Computed values

| Crystal | Space group | Method | Result | measured |
|---|---|---|---|---|
| NiTiF₆ | R3̄, No. 148 | r2SCAN+U | ω_max 726 cm^-1; ωLO,max at Γ 726 cm^-1; arithmetic mean of the phonon frequencies 306 cm^-1; Debye temperature from the mean phonon frequency 588 K; width of the widest forbidden frequency range between phonon bands 94 cm^-1; ZPVE 57.0 meV/atom | - |
| BaNd₂ZnS₅ | I4/mcm, No. 140 | r2SCAN | ω_max 399 cm^-1; ωLO,max at Γ 399 cm^-1; arithmetic mean of the phonon frequencies 168 cm^-1; Debye temperature from the mean phonon frequency 322 K; width of the widest forbidden frequency range between phonon bands 54 cm^-1; ZPVE 31.2 meV/atom | - |
| 33R-SiC | R3m, No. 160 | r2SCAN | ω_max 978 cm^-1; ωLO,max at Γ 978 cm^-1; arithmetic mean of the phonon frequencies 602 cm^-1; Debye temperature from the mean phonon frequency 1156 K; width of the widest forbidden frequency range between phonon bands 110 cm^-1; ZPVE 112.0 meV/atom | SiC (cubic, F-43m): zone-centre LO phonon = 972 cm⁻¹; SiC (phase not stated): Debye temperature = 1200 K (298 K) |
| ZnS | P3m1, No. 156 | r2SCAN | ω_max 343 cm^-1; arithmetic mean of the phonon frequencies 213 cm^-1; Debye temperature from the mean phonon frequency 409 K; width of the widest forbidden frequency range between phonon bands 65 cm^-1; ZPVE 39.6 meV/atom; heat capacity per unit mass at constant volume and 298 K 0.462 J/g·K | ZnS (zincblende, F-43m): Debye temperature = 315 K |
| La₃Ni₂B₂N₃ | I4/mmm, No. 139 | r2SCAN | ω_max 1014 cm^-1; arithmetic mean of the phonon frequencies 300 cm^-1; Debye temperature from the mean phonon frequency 575 K; width of the widest forbidden frequency range between phonon bands 490 cm^-1; ZPVE 55.7 meV/atom; heat capacity per unit mass at constant volume and 298 K 0.344 J/g·K | Debye temperature = 303 K (polycrystal, calorimetric, T^3 term of the normal-state heat capacity in 9 T) |
| MgCu2-type SrAl₂ | Fd3̄m, No. 227 | r2SCAN | ω_max 289 cm^-1; arithmetic mean of the phonon frequencies 168 cm^-1; Debye temperature from the mean phonon frequency 322 K; width of the widest forbidden frequency range between phonon bands 7 cm^-1; ZPVE 31.2 meV/atom; heat capacity per unit mass at constant volume and 298 K 0.498 J/g·K | - |
| Bi₂MnF₁₂ | P1, No. 1 | r2SCAN+U | ω_max 724 cm^-1; ωLO,max at Γ 724 cm^-1; arithmetic mean of the phonon frequencies 281 cm^-1; Debye temperature from the mean phonon frequency 539 K; width of the widest forbidden frequency range between phonon bands 27 cm^-1; ZPVE 52.2 meV/atom | - |
| Li₆UO₆ | R3̄m, No. 166 | r2SCAN | ω_max 764 cm^-1; ωLO,max at Γ 737 cm^-1; arithmetic mean of the phonon frequencies 397 cm^-1; Debye temperature from the mean phonon frequency 761 K; width of the widest forbidden frequency range between phonon bands 13 cm^-1; ZPVE 73.8 meV/atom | - |
| NdGa₃(BO₃)₄ | R32, No. 155 | r2SCAN | ω_max 1446 cm^-1; ωLO,max at Γ 1446 cm^-1; arithmetic mean of the phonon frequencies 538 cm^-1; Debye temperature from the mean phonon frequency 1031 K; width of the widest forbidden frequency range between phonon bands 181 cm^-1; ZPVE 100.0 meV/atom | - |
| Ba₃(BO₃)P | P6₃/mmc, No. 194 | r2SCAN | ω_max 1249 cm^-1; ωLO,max at Γ 1246 cm^-1; arithmetic mean of the phonon frequencies 324 cm^-1; Debye temperature from the mean phonon frequency 622 K; width of the widest forbidden frequency range between phonon bands 296 cm^-1; ZPVE 60.3 meV/atom | - |
| MgCrV(PO₄)₂F₂ | P1̄, No. 2 | r2SCAN+U | ω_max 1256 cm^-1; ωLO,max at Γ 1221 cm^-1; arithmetic mean of the phonon frequencies 475 cm^-1; Debye temperature from the mean phonon frequency 911 K; width of the widest forbidden frequency range between phonon bands 255 cm^-1; ZPVE 88.3 meV/atom | - |
| Sr₂La₂O₅ | Cmce, No. 64 | r2SCAN | ω_max 553 cm^-1; ωLO,max at Γ 553 cm^-1; arithmetic mean of the phonon frequencies 233 cm^-1; Debye temperature from the mean phonon frequency 447 K; width of the widest forbidden frequency range between phonon bands 0 cm^-1; ZPVE 43.4 meV/atom | - |
| Tl3AsS3 | R3m | r2SCAN+rVV10 | ω_max 364 cm^-1; ωLO,max at Γ 360 cm^-1; arithmetic mean of the phonon frequencies 125 cm^-1; Debye temperature from the mean phonon frequency 240 K; width of the widest forbidden frequency range between phonon bands 91 cm^-1; ZPVE 23.2 meV/atom | - |
| Sr₃NiScO₆ | C2/c, No. 15 | r2SCAN+U | ω_max 602 cm^-1; ωLO,max at Γ 598 cm^-1; arithmetic mean of the phonon frequencies 302 cm^-1; Debye temperature from the mean phonon frequency 580 K; width of the widest forbidden frequency range between phonon bands 0 cm^-1; ZPVE 56.2 meV/atom | - |
| CaLa₂VO₆ | P2₁/c, No. 14 | r2SCAN+U | ω_max 680 cm^-1; arithmetic mean of the phonon frequencies 308 cm^-1; Debye temperature from the mean phonon frequency 590 K; width of the widest forbidden frequency range between phonon bands 20 cm^-1; ZPVE 57.2 meV/atom; heat capacity per unit mass at constant volume and 298 K 0.437 J/g·K | - |
| Na₂Ge₂S₅ | Cmcm, No. 63 | r2SCAN | ω_max 461 cm^-1; ωLO,max at Γ 460 cm^-1; arithmetic mean of the phonon frequencies 201 cm^-1; Debye temperature from the mean phonon frequency 385 K; width of the widest forbidden frequency range between phonon bands 121 cm^-1; ZPVE 37.3 meV/atom | - |